DFT results

## lithium diphosphate (Li4P2O7) (space group P-1)
DFT-r2SCAN results
shear modulus: 32 GPa
Young's modulus: 82 GPa

## BiScTe3 (space group R3m)
r2SCAN+rVV10 results
shear modulus: 20 GPa
Young's modulus: 50 GPa

## (211)-oriented Ba3Sn2 surface (space group P4/mbm)
r2SCAN+rVV10 results
surface energy σ: 0.60 J/m^2

## (101)-oriented alpha-niobium subcarbide surface (space group Pnma)
r2SCAN+rVV10 results
workfunction: 3.73 eV

## HgCd2SeS2 (space group Cmc21), neutral Cd vacancy (V_{Cd})
r2SCAN+rVV10 results
total magnetic moment difference (cell with one vacancy minus perfect cell): 0.00 μ_B

## kutnohorite CaMn(CO3)2
r2SCAN+rVV10 results
enthalpy of formation: -2.13 eV atom⁻¹

## Ca6ScCr(BO3)6 (space group R-3)
DFT-HSE06 results
remark: the magnetic order is undecided
largest local moment: 2.44 μ_B
Js: 0.10 T
energy by which FM order is favored over the best competing order: 0.0 meV per magnetic atom

## PuInBi2 (space group P4/mmm)
DFT-r2SCAN results
mean atomic volume: 28.3 Å³ per atom

## BeGeN2 (space group Pna21)
DD-r2SCANH with spin-orbit coupling results
calculated bandgap: 5.80 eV
observed: BeGeN2 (Pmc21): band gap 4.9 eV (powder, diffuse reflectance)

## Zn5Te4Se (space group Imm2)
DD-r2SCANH with spin-orbit coupling results
calculated bandgap: 2.13 eV

## Tm2InTe (space group Cmcm)
DFT-HSE06 results
remark: 4f levels left out
calculated bandgap: 0.00 eV

## (112)-oriented PdBe3 surface (space group I4/mmm)
DFT-r2SCAN results
remark: on (112)
Ea(H2O(g) dissociative adsorption, r2SCAN): 0.00 eV

## BiInTe (space group P-3m1)
r2SCAN+rVV10 results
density: 6.83 g/cc
energy above the convex hull of competing phases: 37 meV atom⁻¹
E_coh: 2.81 eV atom⁻¹
DOS at the Fermi level: 0.04 per eV per atom

## MgTi4N5 (space group Immm)
DFT-r2SCAN results
shear modulus: 201 GPa
Young's modulus: 483 GPa

## (001)-oriented PrHf4N6 surface (space group Cmcm)
DFT-r2SCAN results
surface energy σ: 1.90 J/m^2

## CaNiO2 (space group R-3m)
r2SCAN+U results
calculated bandgap: 3.91 eV